Computed values

| Formula | Space group | System | Functional | Remark | Result | lab value |
|---|---|---|---|---|---|---|
| rutile vanadium dioxide | - | - | HSE12 | - | total magnetic moment per atom 0.3 μB per atom | - |
| LiIrS2 | R-3m | - | MACE-MPA-0+D3(BJ) (machine-learned potential) | - | ΔE_f -0.8 eV per atom | - |
| Li4AgCl5 | R-3m | - | PBEsol+D3 | - | calculated E_g (direct) 3.612 eV | - |
| RhIn2 | P4/mmm | - | PET-OMat-S (machine-learned potential) | - | ΔE_f -0.3 eV per atom | - |
| Cd2ZnSe3 | Cmc21 | on the lattice of Cd2ZnS3 | vdW-DF2 | - | calculated E_g (direct) 0.913 eV | unstrained Cd2ZnSe3 (alloy, P63mc): band gap = 1.99 eV (295 K, photoluminescence) |
| Ba3SrBi2O | Immm | - | HSE06 | - | ΔE_f -1.6 eV per atom | - |
| ScZn2SbO6 | R3 | +2.4% uniaxial strain along [0001] | r2SCAN | - | E_strained − E_unstrained 4.068 meV/atom; uniaxial stress (+ tensile, − compressive) 4.935 GPa | - |
| Ca2MgNP | P4/mmm | - | HSE06 | - | volume per atom 19 Å^3/atom | - |
| BF2 | P21/c | at 4 GPa | r²SCAN+D4 | - | calculated E_g (direct) 5.509 eV | - |
| In5PSb4 | Imm2 | - | PBEsol | - | modulus of rigidity (Hill average) 22.20 GPa; aggregate Young's modulus Y (VRH) 57.37 GPa; Poisson's ratio (Hill) 0.292; hardness (Vickers, empirical estimate) 3.352 GPa; longitudinal wave speed c_L in a polycrystal 3.684 km/s; polycrystalline shear wave velocity 1.997 km/s | - |
| SrLaAuSTe2 | Cmcm | -0.8% biaxial strain in the (001) plane | HSE06 | - | calculated electronic band gap 1.5 eV | - |
| ScSbO4 | Cmmm | - | vdW-DF3-opt2 | - | volume per atom 12 Å^3/atom | - |
| Li2HfO3 (lithium hafnate) | Cmmm | - | PBEsol | - | volume per atom 11 Å^3/atom | - |
| ZrMn2O6 | P-31m | at 5 GPa | r²SCAN0 | not the ground state | largest on-site spin moment 2.916 μB | - |
| ZrTiAs | I4/mmm | at 5 GPa | MACE-MPA-0 (machine-learned potential) | - | volume per atom 17 Å^3/atom | - |
| Y3ScIr4 | P4/mmm | - | r²SCAN+SOC | - | DOS within ~0.2 eV of E_F 0.295 states/eV per atom | - |
| GaTaO4 (gallium tantalate) | Cmmm | - | LDA | - | directionally averaged hole effective mass (harmonic mean) 1.779 m_0; modulus of rigidity (Hill average) 100.7 GPa; aggregate Young's modulus Y (VRH) 262.7 GPa; Poisson's ratio (Hill) 0.304; longitudinal wave speed c_L in a polycrystal 6.616 km/s | - |
| Sc2S3 (scandium(III) sulfide) | R-3c | - | vdW-DF | - | volume per atom 22 Å^3/atom | - |
| SrHfSi2O7 | Cmcm | - | PBEsol | doubtful | directionally averaged hole effective mass (harmonic mean) 3.971 m_0 | - |
| Sc2ZrN3 | I4/mmm | - | HSE06 | - | ΔE_f -2.1 eV per atom | - |
| Zn6HgS6Se | R3m | - | HSE06 | - | calculated electronic band gap 1.9 eV | - |
| Ba2Ag5LaSe5S | Cm | -0.5% biaxial strain in the (010) plane | PBEsol | - | E_strained − E_unstrained 0.346 meV/atom; mean in-plane normal stress in the tension-positive convention -0.449 GPa | - |
| MgHgSi2As4 | I-4 | - | r2SCAN | - | volume per atom 24 Å^3/atom | - |
| SrPb5Te6 | C2/m | - | r2SCAN | - | volume per atom 35 Å^3/atom | - |